Simulation summary

DFT (r2SCAN) run on Sc2Ti3O9 (Cc) finished: atomic volume = 11.0 A^3/atom
r2SCAN+rVV10 run on Mg3Te2I2 (Pmn21, no. 31) finished: atomic volume = 35.8 A^3/atom
DFT (r2SCAN) run on UPd3Se4 (Pm-3n, no. 223) finished: atomic volume = 21.5 A^3/atom
DFT (r2SCAN) run on Sc4HfN5 (Immm) finished: atomic volume = 11.4 A^3/atom
hybrid DFT (HSE06) run on BeCdGeO4 (Pnma, no. 62) finished: atomic volume = 10.5 A^3/atom
r2SCAN+rVV10 run on Mg2Ga2WO6H2Se2 (P3m1, no. 156) finished: atomic volume = 12.1 A^3/atom
DFT (r2SCAN) run on Mn4AsTe3 (P-43m, no. 215) finished: atomic volume = 29.2 A^3/atom
r2SCAN+rVV10 run on ZnGa2 (P-3m1) finished: atomic volume = 16.6 A^3/atom
HSE06+D3 run on MgH2 (Cmce, no. 64) finished: atomic volume = 10.3 A^3/atom; vs observed: MgH2 (P42/mnm): volume = 10.27 Å³/atom (diffraction)
DFT (r2SCAN) run on Fe2YLuLi2H12 (P3m1, no. 156) finished: atomic volume = 8.0 A^3/atom
DFT (r2SCAN) run on MoWZnN4 (R3m, no. 160) finished: atomic volume = 9.7 A^3/atom
r2SCAN+rVV10 run on (O2)NbF6 (Immm) finished: atomic volume = 15.2 A^3/atom
r2SCAN+D4 run on 1T-SiTe2 finished: atomic volume = 28.1 A^3/atom
r2SCAN+rVV10 run on CdMg2Ag2Te4 (P-3m1, no. 164) finished: atomic volume = 25.8 A^3/atom
HSEsol run on ScCu2NaB2S6 (P-3, no. 147) finished: atomic volume = 19.1 A^3/atom
DFT (r2SCAN) run on Ba2Ta5O9 (P4/mmm) finished: atomic volume = 13.3 A^3/atom
r2SCAN+U run on Cu2AgLiO4 (C2/m, no. 12) finished: atomic volume = 10.6 A^3/atom
DFT (r2SCAN) run on beta-AgI (P63mc) finished: atomic volume = 35.6 A^3/atom; vs observed: volume = 34.03 Å³/atom (diffraction)
DFT (r2SCAN) run on GaPtPa (F-43m, no. 216) finished: atomic volume = 22.6 A^3/atom
r2SCAN+rVV10 run on Sb3Te2 (R-3m) finished: atomic volume = 31.2 A^3/atom
r2SCAN+rVV10 run on Al2CaGe2As2 (R-3m, no. 166) finished: atomic volume = 22.7 A^3/atom
r2SCAN+rVV10 run on CaY2Bi2Te3 (P4/nmm) finished: atomic volume = 30.1 A^3/atom
DFT (r2SCAN) run on BeHfGe (P63/mmc, no. 194) finished: atomic volume = 14.6 A^3/atom
DFT (r2SCAN) run on AlTaOs2 (Fm-3m, no. 225) finished: atomic volume = 14.8 A^3/atom
DFT (r2SCAN) run on Al3Mg4Li3 (P63/mmc, no. 194) finished: atomic volume = 18.6 A^3/atom
r2SCAN+rVV10 run on ordered In0.25Ga0.5Al0.25Sb (I-42m, no. 121) finished: atomic volume = 30.1 A^3/atom
DFT (r2SCAN) run on Cu2BeSiS4 (I-42m) finished: atomic volume = 16.6 A^3/atom
r2SCAN+rVV10 run on Pr4BiPdTe3 (R3m) finished: atomic volume = 30.9 A^3/atom
DFT (r2SCAN) run on TiHfSi (Fmmm, no. 69) finished: atomic volume = 17.0 A^3/atom
r2SCANh run on Al11O15N (P1) finished: atomic volume = 9.1 A^3/atom
DFT (r2SCAN) run on Ta2O3F3 (Pmmm) finished: atomic volume = 15.4 A^3/atom
r2SCAN+U+rVV10 run on rock-salt MgS (Fm-3m) finished: atomic volume = 17.5 A^3/atom; vs observed: volume = 17.61 Å³/atom (diffraction)